First-principles data

formula & symmetry & case & method & volume [Å³ per atom] & lab value \\
\hline
SiGe & P3m1 & -3% biaxial strain in the (11-20) plane & MACE-MPA-0 (machine-learned potential) & 21 & - \\
Re3S4Cl & P-1 & (001) biaxial strain, ε = -1.5% & PET-OMAD-S+D3(BJ) (machine-learned potential) & 18 & - \\
WMoS2Te2 & P3m1 & +4.5% biaxial strain in the (0001) plane & PET-OMat-S+D3(BJ) (machine-learned potential) & 22 & - \\
rock-salt tin telluride & - & - & MS2 & 31 & volume = 31.45 Å³/atom (diffraction) \\
Cd2SeTe & P-4m2 & - & PBE+SOC & 32 & - \\
BaCu2PBr & I4mm & - & PET-OMat-S+D3(BJ) (machine-learned potential) & 23 & - \\
ordered Hf0.5Ti0.5O2 & P-421m & under uniaxial strain of -0.5% in the [100] direction & rev-vdW-DF2 & 11 & - \\
barium titanium sulfide (BaTiS3) & Pm-3m & - & PBEsol & 22 & BaTiS3 (P63/mmc): volume = 22.92 Å³/atom (diffraction) \\